First-principles data

TaF₃Cl (Pm3̄m) | DFT-r2SCAN (remark: doubtful) | volume: 13.3 Å³ per atom
Y₂SrF₈ (P4/mmm) | mBEEF | theoretical band gap: 7.40 eV
AuPb₂O₂I (R3̄m) | LAK | theoretical band gap: 2.18 eV
AgLa₂LiO₂Te₂ (P4̄m2) | DFT-PBEsol | volume: 21.1 Å³ per atom
Ti₂AlAuO₆ (P4/mmm), under 3 GPa | DFT-HSE06 | volume: 10.7 Å³ per atom
Al₂MoTi₃ (P3̄m1), -1.5% [0001] uniaxial strain | DFT-r2SCAN | volume: 15.8 Å³ per atom
Ti3NbSi2 (Fmm2) | PET-OMat-S (machine-learned potential) (remark: without LO-TO splitting) | top optical phonon: 429 cm⁻¹
Bi₂Ga₄SeS (I4̄m2) | DFT-r2SCAN | density of states within about 0.2 eV of the Fermi level: 0.291 states/eV per atom
Cd2Mg4Se3Te3 (P3m1) | MS-B86bl | hole mass (harmonic mean over directions): 0.376 m_e
K2LiGaF6 (Fm-3m) | DFT-HSE06 | volume: 12.8 Å³ per atom
BaO₆Br₂ (C2/c) | DFT-PBEsol | volume: 17.8 Å³ per atom [expt.: volume 17.99 Å³/atom (diffraction)]
GaNiTlF₆ (P312) | CHGNet 0.3.0 (machine-learned potential) | volume: 16.6 Å³ per atom
Sn₂CdMgSb₄ (I4̄) | HISS | theoretical band gap: 0.94 eV
ScGeIO₆ (P312), fixed ScPbIO₆ cell | MS-B86bl | median energy of the optical transitions: 6.090 eV
Sr₅Te₄Se (C2/m) | MACE-MPA-0 (machine-learned potential) (remark: without LO-TO splitting) | top optical phonon: 134 cm⁻¹
SrRu2O6 (P-31m) | DFT-r2SCAN | volume: 13.6 Å³ per atom